Simulation summary

Q: What does PET-OMat-S (machine-learned potential) give for B2 RhAl?
A: The E_f is -1.09 eV/atom.
Measurements on it find a formation enthalpy of -212.7 kJ/mol (powder, direct synthesis calorimetry).

Q: What does PBE+D4 give for GaSe (P6_3/mmc)?
A: The E_f is -0.38 eV/atom.
In experiments on GaSe (phase not stated), the formation enthalpy is -158.99 kJ/mol (298 K).